With r²SCAN+D3(BJ), we obtain for monoclinic LuSbI6 (C2, no. 5) a conduction-band effective mass of 1.06 mₑ.
Calculations on orthorhombic Rh4Ni (Immm, no. 71) with r2SCAN meta-GGA yield a volume per atom of 13.1 Å^3/atom.
Calculations on cubic Cd6HfO8 (Fm-3m, no. 225) with r2SCAN meta-GGA yield a conduction-band effective mass of 0.20 mₑ.
Calculations on tetragonal Cu3SbTe4 (I-42m, no. 121) with DFT (PBEsol) yield a heat of formation of -0.01 eV per atom.
With r2SCAN meta-GGA, we obtain for triclinic Ba7CaCd2 (P1, no. 1) a volume per atom of 51.4 Å^3/atom.
Calculations on InTe (Fm-3m) with HSE03 yield a computed E_gap of 0.00 eV. Experiment gives InTe (I4/mcm) a band gap of 0.22 eV (polycrystal, optical absorption).
Calculations on hexagonal YPtP (P-6m2, no. 187) with DFT (PBEsol) yield a 300 K lattice-scattering resistivity in the basal plane of 32.56 μΩ cm, a phonon-limited electrical resistivity ρc at 300 K of 25.86 μΩ cm, a dimensionless electron–phonon coupling λel-ph of 0.459 and an electron mean free path at 300 K of 6.391 nm.
Calculations on trigonal LaMnSbO6 (P312, no. 149) with optB86b-vdW+U yield a net magnetization of 0.33 Bohr magnetons per atom.